Within HSE06, the (110) surface of TiPd2In in Fm-3m (4.5 Å film) is found to have a calculated band gap of 0.00 eV.

Within r²SCAN, the (112̄0) surface of Hf₄C₂AsSe in #187 (d_slab = 6.8 Å) is found to have a DOS near EF (about ±0.2 eV) of 0.413 states/eV per atom.

Within r2SCAN+D3(BJ)-ATM, Sc substituting for Mo (site 1 of 2) in WMoS4 in Cm (1 in 6) (remark: doubtful) is found to have a net spin magnetic moment per cell of 0.219 Bohr magnetons and a max. atomic spin moment ms of 0.071 Bohr magnetons.

Within r²SCAN, V₅Ru₆Zn in #65 is found to have a formation energy of -0.34 eV atom⁻¹.

Within SG4, the point defect Sn_Ga (16-fold site) in Y₇Ga₃N₂ in #10 (1-in-6 replacement) (remark: doubtful: it includes the strain energy of another functional's geometry) is found to have a substitutional energy of -0.83 eV.

Within PBEsol, the (112̄0) surface of Ba₂RhNi in #160 (d_slab = 6.4 Å) is found to have a calculated band gap of 0.00 eV.

Within PBEsol, the (112̄0) surface of Fe₅Ge in #164 (d_slab = 6.0 Å) is found to have an E_vac − EF of 4.94 eV.

Within LDA, MgNi₂P₂ in #139 is found to have a DOS near EF (about ±0.4 eV) of 0.433 states/eV per atom.

Within PBEsol, the (110) surface of Sc₂RuIr in #225 (d_slab = 4.5 Å) is found to have an E_vac − EF of 4.20 eV.

The (010) surface of Bi₂InO₄F in #12 (d_slab = 6.8 Å) was studied in r²SCAN, where its VBM depth below vacuum equals 6.20 eV.

The (010) surface of MgBe₂Se₃ in #9 (d_slab = 5.8 Å) was studied in HSEsol (remark: doubtful: it includes the strain energy of another functional's geometry), where its surface energy per unit area equals 0.57 J/m2.

Within HSE06, Na₂SrSnCl₆ in #146 is found to have a unit-cell edge length a of 7.226 angstrom and a lattice constant c of 19.14 angstrom.

SnGe7Se3Te5 in Pm was studied in HSE06, where its calculated largest eigenvalue gap in the neighborhood of the Fermi level equals 0.404 eV and its calculated HOMO-LUMO gap equals 0.404 eV.

A two-dimensional crystal of Al₂Se₃ (aluminum selenide) in #156 (3L) was studied in HSE06+D3(BJ) (remark: doubtful), where its E_vac − EF equals 7.07 eV.

A neutral La vacancy in MgLa2MoO6 in R-3 (30-atom cell) was studied in r²SCAN, where its DOS near EF (about ±0.4 eV) equals 0.275 states/eV per atom, its spin polarization P close to the Fermi level equals 78.66 %, its net spin magnetic moment per cell equals 3 Bohr magnetons and its max. atomic spin moment ms equals 0.888 Bohr magnetons.

MgCdHgTe₃ in #8 was studied in MACE-MPA-0 (machine-learned potential), where its V/N equals 36.2 Å³/atom.

A two-dimensional crystal of SbSeCl in #186 (thickness 1 layer) was studied in HSE06+D3, where its calculated band gap equals 1.92 eV.

Within PET-MAD-S 1.6 (machine-learned potential), the (0001) surface of Pd₂TeSe₆ in #162 (d_slab = 9.7 Å) is found to have a surface energy per unit area of 0.04 J/m2.

The (110) surface of Zn₂OS in #122 (d_slab = 8.7 Å) was studied in WC, where its VBM depth below vacuum equals 5.86 eV.

Within SevenNet-l3i5 (machine-learned potential), the point defect P_C (site 3 of 3) in ordered Ge₀.₇₅Si₀.₂₅C in #8 (1-in-16 replacement) (remark: doubtful: it relaxed to a cell whose proportions differ from the given one's by over 8%) is found to have a substitutional energy of -0.89 eV.

Within PBEsol, the (100) surface of Co₃Pd in #139 (d_slab = 3.6 Å) is found to have an E_vac − EF of 4.82 eV.

Within optB86b-vdW, Hf₂ZrRu₉C₃ in #164 is found to have a DOS near EF (about ±0.4 eV) of 0.337 states/eV per atom.

Within PBEsol, RuPt₂Ni₂Al₅ in #99 is found to have a C33 of 261.7 GPa, a C44 of 106.7 GPa, a Hill-averaged Poisson ratio of 0.328, a speed of sound (longitudinal, polycrystalline) of 5.557 km s⁻¹, a transverse acoustic velocity vT in polycrystalline form of 2.814 km s⁻¹ and an elastic-constant Debye temperature TD of 398.7 K.

The (100) surface of matlockite-type yttrium oxychloride (d_slab = 5.8 Å) was studied in r²SCAN, where its conduction band minimum below the vacuum level equals 1.84 eV.

The (10-10) surface of Nb2W3Mo4 in P-3m1 (7.7 Å film) was studied in HSE06, where its E_vac − EF equals 4.02 eV.

MnFeGe in #59 was studied in LDA (remark: doubtful: it includes the strain energy of another functional's geometry), where its formation energy equals 0.00 eV atom⁻¹.

Within r²SCAN, TaNi₃Pd₃Al in #42 is found to have a formation energy of -0.45 eV atom⁻¹.

Within PBEsol, Mo substituting for Nb in NbRu3Si2 in P4/mmm (1 in 4) is found to have a substitutional energy of 0.43 eV.

Measurements on bulk BaMgF4 (Cmc21) find an optical gap of 9.5 eV (absorption onset from transmission and excitation spectra). Within HSE12, the (010) surface of BaMgF₄ (barium magnesium fluoride) in #36 (d_slab = 21.9 Å) is found to have a calculated lowest direct bandgap of 9.144 eV.

The point defect Hf_La in La₂Ru₃Ni in #166 (1-in-8 replacement) was studied in BEEF-vdW, where its DOS near EF (about ±0.4 eV) equals 0.958 states/eV per atom.

Zr3Ti3Ge2Si in P-62m was studied in PET-OMat-S (machine-learned potential), where its C44 equals 90.82 GPa, its Hill-averaged Poisson ratio equals 0.269, its speed of sound (longitudinal, polycrystalline) equals 5.996 km s⁻¹, its transverse acoustic velocity vT in polycrystalline form equals 3.369 km s⁻¹ and its elastic-constant Debye temperature TD equals 425.4 K.

Within r²SCAN, As substituting for N in ZnN2O6 in Pa-3 (1 in 8) is found to have a substitutional energy of -1.97 eV.